Calculated properties

MACE-MPA-0 (machine-learned potential) run on YAlO3 (P3m1), -1% biaxial strain in the (0001) plane finished: average volume per atom = 13 Å^3/atom; vs experiment: unstrained YAlO3 (P63/mmc): volume = 12.34 Å³/atom (diffraction)
DFT-PBEsol run on rhombohedral Mg2HgS2Se (R3m) finished: average volume per atom = 25 Å^3/atom
vdW-DF2 run on rhombohedral Hg3MgS2Te2 (R3m), +2% (0001) biaxial strain finished: average volume per atom = 35 Å^3/atom
DFT-r2SCAN run on MnVF6 (R-3) finished: average volume per atom = 13 Å^3/atom
DFT-PBEsol run on tetragonal PtMo (P4/mmm) finished: average volume per atom = 15 Å^3/atom
WC run on tetragonal In2AuAgS4 (I-4) finished: average volume per atom = 24 Å^3/atom
DFT (LDA) run on hexagonal GaAgSc (P-6m2) finished: average volume per atom = 17 Å^3/atom
DFT-r2SCAN run on tetragonal Eu4Sb2O (I4/mmm) finished: average volume per atom = 28 Å^3/atom
AM05 run on hexagonal Ni2B (P6_3/mmc) finished: average volume per atom = 9 Å^3/atom; vs experiment: Ni2B (I4/mcm): volume = 8.82 Å³/atom (diffraction)
DFT-PBEsol run on tetragonal NbMg4S5 (I4/m) finished: average volume per atom = 17 Å^3/atom
rVV10 run on cubic BaSnO3 (Pm-3m) finished: average volume per atom = 15 Å^3/atom; vs experiment: volume = 13.87 Å³/atom (diffraction)
HISS run on orthorhombic SnGe4Si (Imm2), at 3 GPa finished: average volume per atom = 23 Å^3/atom
DFT-r2SCAN run on monoclinic In4Ca2Si3Ge (Cm) finished: average volume per atom = 25 Å^3/atom
DFT-HSE06 run on trigonal TaCrAs2 (P-3m1) finished: average volume per atom = 17 Å^3/atom
vdW-DF2 run on tetragonal CdMgGe2As4 (I-4), at 1 GPa finished: average volume per atom = 28 Å^3/atom
PET-OMat-S+D3(BJ) (machine-learned potential) run on tetragonal Mg4SeTe3 (I-42m), -0.8% (001) biaxial strain finished: average volume per atom = 31 Å^3/atom
r²SCAN+D3(BJ) run on rhombohedral ZrTe2 (R-3m) finished: average volume per atom = 32 Å^3/atom
DFT-r2SCAN run on tetragonal Mg4Na2Cs2Sb3As (I4mm) finished: average volume per atom = 33 Å^3/atom
PBEsol+D3(BJ) run on cubic LiNaS (F-43m) finished: average volume per atom = 18 Å^3/atom
r²SCAN+D3(BJ)-ATM run on trigonal Hf2YN3 (P-3m1), under uniaxial strain of +1% in the [0001] direction finished: average volume per atom = 12 Å^3/atom
r²SCAN+D3(BJ) run on rhombohedral Al2CdS4 (R-3m) finished: average volume per atom = 21 Å^3/atom; vs experiment: Al2CdS4 (I-4): volume = 22.82 Å³/atom (diffraction)
GFN1-xTB (tight binding) run on tetragonal Al5As4Sb (I-4m2) finished: average volume per atom = 22 Å^3/atom
GAM run on cubic Si (Ia-3), -1% (001) biaxial strain finished: average volume per atom = 18 Å^3/atom; vs experiment: unstrained Si (Ia-3): volume = 18.26 Å³/atom (diffraction)
DFT-r2SCAN run on monoclinic La3AsPSe (C2/c) finished: average volume per atom = 29 Å^3/atom
SevenNet-0 (machine-learned potential) run on VNi2Al (Fm-3m) finished: average volume per atom = 12 Å^3/atom
DFT-r2SCAN run on orthorhombic Nb2TaN5 (Cmc2_1) finished: average volume per atom = 13 Å^3/atom
DFT-PBEsol run on monoclinic YTeF (C2/m) finished: average volume per atom = 24 Å^3/atom
DFT-r2SCAN run on tetragonal Al4FeNi3 (P4/mmm) finished: average volume per atom = 12 Å^3/atom
DFT (LDA) run on tetragonal AuPt (P4/nmm), superlattice with 4/4 periodicity finished: average volume per atom = 16 Å^3/atom
DFT-PBEsol run on monoclinic Ag4Sr2Ba2SbAs3 (Cm) (remark: doubtful: it relaxed to a cell whose proportions differ from the given one's by over 8%) finished: average volume per atom = 26 Å^3/atom
GFN1-xTB (tight binding) run on In2Ga2AlN5 (R3m) finished: average volume per atom = 14 Å^3/atom
DFT-r2SCAN run on trigonal In3Sb2 (P-3m1) finished: average volume per atom = 31 Å^3/atom